Calculated properties

## Cd4Se3S in P-43m, no. 215
PET-OMat-S+D3(BJ) (machine-learned potential) results
volume per atom: 27.8 Å³ per atom

## cobalt aluminide in R-3m, no. 166
SevenNet-0 (machine-learned potential) results
volume per atom: 12.8 Å³ per atom

## rhombohedral Sb in R-3m, +4.5% shear strain between [0001] and [1-100]
LDA results
remark: doubtful: the k-mesh, or the interpolation on it, may be too coarse
mean density of states in a window of roughly ±0.2 eV centred on EF: 0.097 states/eV per atom

## K2ClBr in R-3m, no. 166, (0001)-plane biaxial strain: -0.5%
GW (G0W0@PBE) results
calculated E_gap: 7.28 eV

## Mo3WS8 in Imm2, no. 44, under biaxial strain of +1.5% in the (010) plane, other dimensions fixed
PBE+D3(BJ) results
remark: doubtful
CBM effective mass: 0.64 m₀

## Ta2NbCo9 in P-3m1, no. 164
PBE results
enthalpy of formation: -0.22 eV atom⁻¹

## PdPt3Ni4Si8 in Pm, no. 6
r2SCAN results
remark: doubtful: it includes the strain energy of another functional's geometry
enthalpy of formation: -0.55 eV atom⁻¹

## TiMoN2 in P3m1, no. 156
SevenNet-l3i5 (machine-learned potential) results
softest optical mode frequency at q = 0 (negative if unstable): 85.59 cm⁻¹

## CuAu-ordered Ga2SbAs
r2SCAN results
elastic Debye temperature θD: 307.7 K

## HgGe2Br6 in P-3m1, no. 164
rVV10 results
remark: doubtful
hole eff. mass (directional harmonic avg.): 1.363 m₀

## Fe2GaP in P21, no. 4, (001)-plane biaxial strain: +1.5%
PBEsol results
volume per atom: 11.6 Å³ per atom

## strontium magnesium fluoride in P4/mmm, no. 123
RPBE results
volume per atom: 14.1 Å³ per atom
measured: SrMgF4 (P21): volume 13.31 Å³/atom (298 K, diffraction)

## Mn3Al4O6F6 in I-43m
r2SCAN results
total magnetic moment per atom: 0.77 μB/atom

## CsCu2Cl3 in Cmcm
GLLB-SC results
CBM effective mass: 0.49 m₀

## Cd3S2Te in P3m1, -3% biaxial strain in the (0001) plane
HSE06 results
calculated Eg (direct): 0.349 eV

## gadolinium mononitride in Fm-3m, no. 225, (110)-plane biaxial strain: -0.5%
PET-OMat-S (machine-learned potential) results
E_strain: 0.782 meV atom⁻¹
average of the two in-plane principal stresses (tension taken as positive): -1.602 GPa